Simulation summary

1. cadmium mercury zinc telluride (CdHgZn5Te7) in R3m: LDA (remark: doubtful: it includes the strain energy of another functional's geometry) formation energy -0.22 eV/atom
2. calcium cadmium oxide (CaCdO2) in P3121: WC mean electron effective mass 0.37 m_e
3. SrTeSO6 in R3: LDA (remark: doubtful: the cell and its end members may not have kept one structure) energy of mixing from SrS2O6 and SrTe2O6 in the R3 structure 270.5 meV/atom
4. Br2 I3 In1 K4 in C2/m, uniaxial strain ∥ [010]: +3%, transverse dimensions constant: HSE06 calculated band gap 3.47 eV
5. NaIn2GaI4 in P2/m, -0.75% uniaxial strain along [001]: PBEsol energy relative to the unstrained cell 0.086 meV/atom, uniaxial stress, positive in tension -0.101 GPa
6. Cd1 Li1 Na1 S3 Se1 Sn1 in P1: PET-OMat-S+D3(BJ) (machine-learned potential) bulk modulus 37 GPa
7. lithium iridium oxide (LiIrO2) in R-3m: r²SCAN+D3(BJ) mean electron effective mass 1.05 m_e
8. C16 Al2Cu: PBEsol volume 14.5 Å³/atom; vs observed: volume 14.96 Å³/atom (diffraction)
9. NbPtIn in F-43m: SCAN calculated band gap 0.94 eV
10. Cs1 H6 In1 Li1 Rb1 in P3m1, biaxially strained by -0.8% in the (0001) plane: r2SCAN static dielectric constant 9.5
11. intermetallic Pd3Hf in Pm-3m: r2SCAN bulk modulus 200 GPa
12. intermetallic V5Ru in Cmmm: PBEsol density of states within about 0.2 eV of the Fermi level 0.968 states/eV per atom, shear modulus (Hill average) 67.34 GPa, Young's modulus (Hill average) 183.9 GPa, Drude plasma energy (mean over directions) 6.224 eV, resistivity times mean free path, ρλ (mean over directions) 6.203 10⁻¹⁶ Ω m², Poisson's ratio (Hill average) 0.365